First-principles data

| Compound | Space group | System | Theory | Remark | Result | expt. |
|---|---|---|---|---|---|---|
| B5PAs3Sb | R3m | +3% biaxial strain in the (10-10) plane | MACE-MPA-0 (machine-learned potential) | - | E_strain 21.59 meV per atom; half-trace of the in-plane stress tensor (compression negative) 7.625 GPa | - |
| Ba1 Ir2 Sn5 | #71 | - | PBEsol | - | heat of formation -0.4 eV per atom | - |
| Ir1 N1 V3 | #221 | - | HSE06 | - | heat of formation -0.8 eV per atom | - |
| Nb1 Pt2 S1 Se5 | #156 | - | r2SCAN+D3(BJ) | - | average volume per atom 21 Å3/atom | - |
| half-Heusler YNiBi | - | biaxially strained by +1% in the (001) plane | r²SCAN | - | E_strain 2.639 meV per atom; half-trace of the in-plane stress tensor (compression negative) 1.942 GPa | - |
| Co1 Pt4 | #139 | AFM, alternating (110) planes | r²SCAN | - | average DOS within approximately ±0.4 eV of the Fermi level 1.193 states/eV per atom; largest atomic spin magnetic moment 2.027 Bohr magnetons | - |
| O1 P1 U1 | #129 | - | r²SCAN | doubtful; without LO-TO splitting | ω_max(Γ) 383 cm⁻¹ | - |
| L10 CoPt | P4/mmm | +4.5% biaxial strain in the (001) plane, other dimensions held | LDA | - | orbital magnetic moment μL of the most magnetic species 0.111 Bohr magnetons; E_strain 85.55 meV per atom; half-trace of the in-plane stress tensor (compression negative) 21.29 GPa | - |
| Cd3 S2 Te4 Zn3 | #156 | - | r²SCAN | - | theoretical Eg (direct) 0.457 eV | - |
| K1 Lu1 O2 | #194 | - | PBEsol | - | lowest Γ-point phonon frequency excluding acoustic modes (imaginary reported as negative) 40.93 cm⁻¹ | - |
| CsSnH | P21/m | - | HSE06 | - | theoretical band gap Eg 1.0 eV | - |
| Mn3 Si1 | #194 | - | MACE-MPA-0 (machine-learned potential) | not the ground state | average volume per atom 11 Å3/atom | Mn3 Si1 (Fm-3m): volume = 11.67 Å³/atom (diffraction) |
| SrRu2Ga5 | Immm | on the lattice of SrCo2Ga5 | PBEsol | - | ⟨dNN⟩ 2.488 Å; average distance from the Ru site to its 7 nearest neighbors 2.482 Å | - |
| Zn8SeTe7 | Pmm2 | - | r²SCAN | - | longest Zn bond length in the first coordination shell 2.656 Å | - |
| Cu3 Ir1 Ni3 | #107 | - | MACE-MPA-0 (machine-learned potential) | - | arithmetic mean of the Voigt and Reuss shear moduli 68.57 GPa; Hill-averaged Young's modulus 183.4 GPa; elastic constant C11 294.8 GPa; elastic constant C12 113.9 GPa; elastic constant C13 160.1 GPa; elastic constant C33 232.2 GPa | - |
| NaAu3HfTe4 | P-43m | - | SevenNet-0 (machine-learned potential) | - | average volume per atom 32 Å3/atom | - |